First-principles data

NaNCO (space group R3m) was studied in LDA, where its volume equals 13 Å³/atom. In the lab, it shows a volume of 13.93 Å³/atom (diffraction).

Within HSE06@PBE, BaAl2ZrO6 (space group R32) is found to have a computed smallest direct gap of 4.977 eV.

Within PBE+D3(BJ), TaS2 (space group R-3m) (remark: doubtful) is found to have a Drude plasma energy (along c) of 1.729 eV. Experimentally, TaS2 (P63/mmc) has a plasma energy of 2.98 eV (single crystal, in the basal plane, in-plane reflectivity).

Y6AlC2Pb (space group P4/mmm) ((001) biaxial strain, ε = -2%) was studied in PBE, where its density of states at the Fermi level equals 0.301 states/eV per atom.

HfSiS (space group P4/nmm) ((001) biaxial strain, ε = -1%) was studied in PBEsol, where its energy relative to the unstrained cell equals 3.208 meV/atom and its mean in-plane stress, positive in tension equals -2.963 GPa.

Within HSE06, ordered Sn0.5Si0.5O2 (space group Cmmm) (same cell size and shape as GeSiO4) is found to have a computed smallest direct gap of 6.357 eV.

WMoS2Se2 (space group P-6m2) was studied in GFN1-xTB (tight binding), where its hole mass (harmonic mean over directions) equals 1.049 m_e, its shear modulus (Hill average) equals 29.86 GPa, its Young's modulus (Hill average) equals 75.61 GPa, its elastic constant C11 equals 166.6 GPa and its elastic constant C12 equals 31.82 GPa.

Within PBE, Ta2O5 (space group Pmm2) ((001) biaxial strain, ε = -3%) is found to have a volume of 12 Å³/atom. As measured, unstrained Ta2O5 (Pmmm) has a volume of 12.73 Å³/atom (diffraction).

Within PBEsol, TaNiIn2 (space group I4/mmm) is found to have a density of 11.19 g/cm³, a mean distance to the nearest neighbour of 2.853 Å, a lattice constant a of 4.035 Å, a lattice constant c of 8.557 Å and a mean distance from the In site to its 12 nearest neighbours of 2.911 Å.

Within PBE, ScNaSn (space group F-43m) is found to have a density of 3.969 g/cm³, a mean distance to the nearest neighbour of 2.938 Å, a lattice constant a of 6.785 Å and a mean distance from the Na site to its 8 nearest neighbours of 2.938 Å.

SrVO3 (space group Pm-3m) (same cell size and shape as SrMoO3) was studied in r²SCAN, where its density of states within about 0.2 eV of the Fermi level equals 0.340 states/eV per atom, its spin polarisation near the Fermi level equals 99.99 % and its largest spin moment on one atom equals 1.074 μB.

Sr4V6WO16 (space group I-43m) was studied in r²SCAN, where its largest spin moment on one atom equals 1.850 μB.